[HSE06@PBE] AlGaSb2 in R3m, (11-20)-oriented surface, film thickness 6.6 Å: computed smallest direct gap = 0.846 eV
[HSE06@PBE] As2Ga4InP3 in Cm, (0 1 0)-oriented surface, film thickness 7.9 Å: computed smallest direct gap = 2.035 eV
[PBEsol] GaLiO2 in Pna2_1, (1 0 0)-oriented surface, film thickness 13.5 Å: computed smallest direct gap = 2.018 eV [expt.: bulk GaLiO2 (Pna21): band gap 5.6 eV (powder, optical band gap)]
[HSE06] Ge2SeSnTe2 in P3m1: computed smallest direct gap = 0.557 eV
[WC] GaIn2P3 in Imm2, (0 1 0)-oriented surface, film thickness 18.2 Å: computed smallest direct gap = 0.974 eV
[PBE+D3(BJ)] As2Se3 in C2/m: computed smallest direct gap = 0.635 eV [expt.: As2Se3 (phase not stated): smallest direct gap 2.2 eV (single crystal, optical absorption and photoconduction)]
[RPBE] Cd2MgO3 in P3m1, (11-20)-oriented surface, film thickness 5.1 Å: computed smallest direct gap = 1.333 eV
[HSE06@PBE] MoS4W in Pmmn, two-dimensional crystal, number of layers: 3: computed smallest direct gap = 2.101 eV [expt.: bulk MoS4W (alloy, P63/mmc): smallest direct gap 1.92 eV (80 K, reflectance)]
[LDA] γ-InSe, two-dimensional crystal, 1 monolayer: computed smallest direct gap = 1.732 eV [expt.: bulk InSe (rhombohedral, R3m): smallest direct gap 1.35 eV]
[HSE06@PBE] In2AlP3 in Imm2, (010) surface, 12.2 Å film: computed smallest direct gap = 2.302 eV
[SCAN] baddeleyite-type NOTa, (0 0 1)-oriented surface, film thickness 7.6 Å: computed smallest direct gap = 2.144 eV [expt.: bulk NOTa (P21/c): smallest direct gap 2.67 eV (powder, optical)]
[LDA] Ge2HSi2, two-dimensional crystal, Br-terminated in place of the outermost H: computed smallest direct gap = 0.601 eV
[HSE06] Al3AsBi3In in Cm, (0 1 0)-oriented surface, film thickness 11.1 Å: computed smallest direct gap = 1.145 eV
[r2SCAN] CdGeAs2, (110) film, about 8 Å thick (on the ordered crystal's own axes), with N for the outermost As: computed smallest direct gap = 0.883 eV
[HSE06@PBE] Bi2Sb2S3Te3 in Cm, (010) surface, 4.1 Å film: computed smallest direct gap = 2.095 eV
[PBE0@PBE] zinc-blende CSi, (1 1 0)-oriented surface, 9.2 Å thick hydrogen-passivated film: computed smallest direct gap = 3.619 eV [expt.: bulk CSi (cubic, F-43m): smallest direct gap 6.0 eV (300 K)]